Simulation summary

Ti$_{3}$Ba$_{4}$O$_{10}$ (Fmm2, orthorhombic), phosphorus replacing oxygen (site 2 of 4), 1/20 substitution; DD-RSH-CAM (remark: doubtful: the run may have ended in a false, metastable or unconverged electronic or spin state); theoretical largest energy gap near the Fermi level: 1.455 eV; theoretical HOMO-LUMO energy gap ΔE$_{HL}$: 0.000 eV
Zn$_{5}$HgSe$_{3}$Te$_{3}$ (Cm, monoclinic); r2SCAN+D3(BJ)-ATM; theoretical largest energy gap near the Fermi level: 0.997 eV; theoretical HOMO-LUMO energy gap ΔE$_{HL}$: 0.997 eV
SnCrO$_{4}$(100) slab (I$\bar{4}$m2, tetragonal), 5.7 Å thin film; DFT-r2SCAN; surface energy: 0.91 J m⁻²
Mn$_{5}$Te$_{6}$ (R$\bar{3}$, rhombohedral); DFT-r2SCAN (remark: doubtful: it relaxed to a cell whose proportions differ from the given one's by over 8%); C13: 37.52 GPa; C33: 71.20 GPa; C44: 13.85 GPa; highest phonon frequency at q = 0 for the cell used in the calculation: 191.4 cm⁻¹; largest atomic spin magnetic moment: 4.507 μB; Voigt-Reuss-Hill Poisson ratio ν$_{VRH}$: 0.349
Ga$_{3}$AuSc$_{4}$ (Pmm2, orthorhombic), neutral scandium vacancy (next to 1 Au and 6 Ga), relative to the pure elements, supercell of 32 atoms; DFT-PBEsol; E$_{form}$: 2.62 eV
Cr$_{3}$InMg$_{2}$S$_{8}$ (R$\bar{3}$m, rhombohedral), copper replacing magnesium, 1/4 substitution; DFT-r2SCAN (remark: not the ground state); theoretical largest energy gap near the Fermi level: 1.056 eV; theoretical HOMO-LUMO energy gap ΔE$_{HL}$: 0.000 eV
SnBaS$_{3}$ (Pnma, orthorhombic); mBEEF; median energy of optical excitations: 6.037 eV
Fe3Pt2Ni7 (P4/mmm), Mn substituting for Ni (next to 4 Fe and 8 Ni), 1 in 28; DFT-r2SCAN; substitutional energy: -0.09 eV
famatinite Cu$_{3}$SbS$_{4}$ (I$\bar{4}$2m, tetragonal), indium replacing antimony, 1/4 substitution; DFT-PBEsol; substitutional energy: -1.07 eV
Sc$_{4}$Y$_{4}$As$_{4}$BiSb$_{3}$ (R3m, rhombohedral); PET-OMat-S (machine-learned potential); formation energy: -1.19 eV atom⁻¹
YRh3P (I4mm), (100) surface, 7.9 Å film; DFT-PBEsol; surface energy: 1.90 J m⁻²
W$_{2}$Nb(10$\bar{1}$0) slab (P$\bar{3}$m1, trigonal), 7.8 Å thin film; MS-B86bl; vacuum work function: 3.79 eV
Cu2HfAs2 (P-3m1), neutral Cu-on-Hf antisite, 30-atom cell, from the pure elements; PET-OMAD-S (machine-learned potential); E$_{form}$: 2.77 eV
CaNbO3 (Pnma), (001) surface, 5.5 Å film; BLYP (remark: doubtful: it includes the strain energy of another functional's geometry); surface energy: 1.07 J m⁻²
CdZn3Se4 (P-4m2), S substituting for Se (next to 4 Zn), 1 in 16; vdW-DF2; theoretical largest energy gap near the Fermi level: 0.806 eV; theoretical HOMO-LUMO energy gap ΔE$_{HL}$: 0.806 eV; vs lab value: CdZn3Se4 (alloy, F-43m): band gap = 2.46 eV (film, 15 K, photoluminescence)
Zr6CoIn2 (P-62m); r2SCAN+SOC; N(E) within ~0.4 eV of E$_{F}$: 1.070 states/eV per atom
ordered W$_{0.5}$Mo$_{0.5}$STe (Pm, monoclinic), atomically thin sheet, number of layers: 3; optB86b-vdW (remark: doubtful); E$_{vac}$ − E$_{VBM}$: 5.08 eV
Al$_{4}$CoSc$_{2}$Ge$_{2}$ (I4/mmm, tetragonal); DFT-HSE06; theoretical band gap E$_{g}$: 0.00 eV
PbSn$_{3}$Au$_{2}$Sr$_{3}$ (Cm, monoclinic); MACE-MPA-0 (machine-learned potential) (remark: doubtful: this method may have relaxed the cell to another structure than the given one); K$_{0}$: 35 GPa
Cs2AuAs (Cmcm), neutral Au vacancy, 32-atom cell; DFT-HSE06; theoretical largest energy gap near the Fermi level: 1.030 eV; theoretical HOMO-LUMO energy gap ΔE$_{HL}$: 0.088 eV; largest atomic spin magnetic moment: 0.220 μB
Sr2SnS3 (C2/c), (001) surface, 11.9 Å film; DFT-PBEsol; surface energy: 0.48 J m⁻²
ordered CrIn$_{2}$Se$_{3.5}$S$_{0.5}$ (Cm, monoclinic); DFT-PBEsol; average distance from Se to its 4 nearest neighbors: 2.654 Å; average distance from S to its 4 nearest neighbors: 2.524 Å
InZr$_{5}$ (P$\bar{6}$2m, hexagonal), cadmium replacing indium, 1/6 substitution; r2SCAN+SOC; N(E) within ~0.4 eV of E$_{F}$: 0.905 states/eV per atom
Cd9Se3Te5S (P31m), close pair; OFR2 (remark: doubtful: it includes the strain energy of another functional's geometry); defect pairing energy (negative when pairing is favourable): 0.149 eV
ordered GaAs$_{0.6}$Sb$_{0.4}$(100) slab (I$\bar{4}$m2, tetragonal), 4.1 Å thin film; DFT-PBEsol; surface energy: 0.51 J m⁻²
Y8Sb3Te4S (R-3m), Sn substituting for Sb, 1 in 6; MS0 (remark: doubtful: it includes the strain energy of another functional's geometry); substitutional energy: 0.61 eV
NbTiZr$_{2}$N$_{4}$(11$\bar{2}$0) slab (P$\bar{6}$m2, hexagonal), 4.6 Å thin film; BEEF-vdW (remark: doubtful: it includes the strain energy of another functional's geometry); surface energy: 2.40 J m⁻²
RhNbAs$_{2}$(100) slab (Pnma, orthorhombic), 8.5 Å thin film; DFT (LDA) (remark: doubtful: it includes the strain energy of another functional's geometry); surface energy: 1.93 J m⁻²
BiAs3Se6 (P21/m), (010) surface, 3.8 Å film; HISS+SOC; theoretical minimum direct band gap: 2.267 eV
ordered Cd$_{0.125}$Zn$_{0.875}$S$_{0.875}$Se$_{0.125}$ (P3m1, trigonal); DFT-HSE06; theoretical largest energy gap near the Fermi level: 1.811 eV; theoretical HOMO-LUMO energy gap ΔE$_{HL}$: 1.811 eV
ordered AgGaS$_{0.5}$Se$_{1.5}$ (C2, monoclinic); rev-vdW-DF2 (remark: doubtful: it includes the strain energy of another functional's geometry); formation energy: -0.46 eV atom⁻¹
CdFrCl$_{3}$ (Pm$\bar{3}$m, cubic), neutral francium vacancy, 40-atom simulation cell; DFT-r2SCAN (remark: doubtful); total spin moment m$_{s}$ of the cell: 1 μB